Computed values

DFT-r2SCAN run on L10 AuCu [P4/mmm] (remark: doubtful: the k-mesh, or the interpolation on it, may be too coarse) finished: lattice parameter along the a axis = 2.876 Å, c = 3.514 Å; vs experiment: a = 2.8, c = 3.67 Å (X-ray diffraction)
DFT-r2SCAN run on TiSi2 [P3212], Li substituting for Si, 1 in 18 finished: lattice parameter along the a axis = 4.732 Å, c = 6.563 Å, average distance from the dopant site to its 10 nearest neighbors = 2.715 Å, relative variation of the volume per atom = 1.050 %
DFT-PBEsol run on CuSn₂ [Fm-3m], Pb-for-Sn substitution, 1 in 16 finished: lattice parameter along the a axis = 6.414 Å, average distance from the dopant site to its 4 nearest neighbors = 2.841 Å, relative variation of the volume per atom = 0.832 %
DFT-r2SCAN run on InGaAsSb [P222₁], Bi-for-Sb substitution, 1 in 8 finished: lattice parameter along the a axis = 6.128 Å, cell parameter along the b axis = 6.167 Å, c = 6.109 Å, average distance from the dopant site to its 4 nearest neighbors = 2.774 Å, relative variation of the volume per atom = 0.606 %
DFT-r2SCAN run on MgWRh₆ [P4/mmm], Mo-for-W substitution, 1 in 4 finished: lattice parameter along the a axis = 5.437 Å, c = 3.816 Å, average distance from the dopant site to its 12 nearest neighbors = 2.693 Å, relative variation of the volume per atom = -0.050 %
DFT-PBEsol run on MnAl [P4/mmm], Hg-for-Al substitution, 1 in 16 finished: lattice parameter along the a axis = 2.733 Å, c = 3.475 Å, average distance from the dopant site to its 12 nearest neighbors = 2.694 Å, relative variation of the volume per atom = 1.850 %
DFT-r2SCAN run on ScCoTiSi₂ [C2/m], Fe-for-Co substitution, 1 in 6 finished: lattice parameter along the a axis = 9.528 Å, cell parameter along the b axis = 3.882 Å, c = 9.190 Å, average distance from the dopant site to its 4 nearest neighbors = 2.260 Å, relative variation of the volume per atom = 0.121 %
DFT-r2SCAN run on Pd₇AuIn₄ [Cm], middle pair finished: lattice parameter along the a axis = 11.38 Å, cell parameter along the b axis = 8.463 Å, c = 10.02 Å, shortest Au–Au distance = 3.634 Å
DFT-r2SCAN run on Tl₄Br₃At [Cmmm] finished: lattice parameter along the a axis = 9.603 Å, cell parameter along the b axis = 13.63 Å, c = 4.830 Å
DFT-HSE06 run on double perovskite Bi₂MnNiO₆ [P2₁/c], Sb-for-Bi substitution, 1 in 8 finished: lattice parameter along the a axis = 5.338 Å, cell parameter along the b axis = 5.652 Å, c = 9.389 Å, average distance from the dopant site to its 8 nearest neighbors = 2.499 Å, relative variation of the volume per atom = 1.340 %
DFT-r2SCAN run on Y₂Sc₂GaN₅ [R-3m] finished: lattice parameter along the a axis = 3.276 Å, c = 39.57 Å
DFT-PBEsol run on PdIn₂, (111) thin film, about 7 Å thick finished: lattice parameter along the a axis = 4.494 Å, average nearest-neighbor distance ⟨d_NN⟩ = 2.734 Å, z_max − z_min of the atomic positions = 5.450 Å